trigonal Cu₃Ir₂Sc₄ in P3̄m1 / r2SCAN / width of the hyperbolic region: 0.00 eV / ⟨ε2^inter⟩ (800–2500 nm): 45
rhombohedral Hg in R3̄m / r2SCAN / mean atomic volume: 27.0 Å³ per atom; vs experimental value: volume 23.35 Å³/atom (diffraction)
monoclinic CeNa₂S₄Sb in P2/m / r2SCAN shifted to the HSE06 gap / theoretical E_onset − Eg: 0.29 eV / direct-transition absorption onset at α = 10 × 10⁴ cm⁻¹: 4.05 eV / absorption coefficient at 589 nm from direct transitions: 0.00 per μm / maximum theoretical PV efficiency for a 0.5-micrometer-thick absorber (direct absorption only): 12.0 %
GdAu3Al7 in R-3c / r2SCAN / mean atomic volume: 17.9 Å³ per atom; vs experimental value: volume 17.76 Å³/atom (diffraction)